{"formula": "AlIn₂N₂P", "sg": "P3m1, No. 156", "xc": "PET-OMAD-S (machine-learned potential)", "remark": "without LO-TO splitting", "highest Γ-point phonon frequency [1/cm]": 718}
{"formula": "Sn₃S₄Te₂", "sg": "P3m1, No. 156", "xc": "HSE06+D3(BJ)", "density of states within about 0.2 eV of the Fermi energy [states/eV per atom]": 0.223}
{"formula": "K2CaH4", "sg": "I4/mmm", "xc": "MS-B86bl", "ΔHf [eV/atom]": -0.33}
{"formula": "Rb2K2Ag2AsP", "sg": "P1", "case": "P1 order with 67% unlike pairs", "xc": "r2SCAN", "ΔHf [eV/atom]": -0.46}
{"formula": "C₂₀H₁₈F₂N₂O₄", "sg": "P-1, No. 2", "xc": "PBEsol+D3", "calculated Eg (direct) [eV]": 1.218}
{"formula": "In₅Ni", "sg": "P4/mmm, No. 123", "xc": "SCAN", "density of states within about 0.2 eV of the Fermi energy [states/eV per atom]": 0.528}
{"formula": "Ti₃SrO₇", "sg": "P2₁/m, No. 11", "case": "-1% uniaxial deformation along [100]", "xc": "PBEsol", "hole effective mass (harmonic mean over directions) [m₀]": 2.158, "strain energy per atom [meV atom⁻¹]": 0.689, "uniaxial normal stress (compression negative) [GPa]": -1.650}
{"formula": "CuAgSe", "sg": "P6₃/mmc, No. 194", "xc": "PET-MAD-S 1.6 (machine-learned potential)", "volume per atom [Å³ per atom]": 18.2, "measured": "CuAgSe (Pmmn): volume = 17.57 Å³/atom (diffraction)"}
{"formula": "ordered In₀.₇₅Al₀.₂₅As₀.₅Sb₀.₅", "sg": "Pmm2, No. 25", "xc": "PET-MAD-S 1.6 (machine-learned potential)", "volume per atom [Å³ per atom]": 30.1}
{"formula": "NbYS₄", "sg": "C2/c, No. 15", "xc": "r2SCAN", "calculated energy gap [eV]": 0.56}
{"formula": "Ti7Fe4Co2", "sg": "C2/m", "case": "at 6 GPa", "xc": "r2SCAN", "remark": "doubtful", "total magnetic moment per atom [μB/atom]": 0.46}
{"formula": "Mo2WVSe5Te3", "sg": "Pm", "case": "at 6 GPa", "xc": "r2SCAN+D3(BJ)", "calculated energy gap [eV]": 0.00}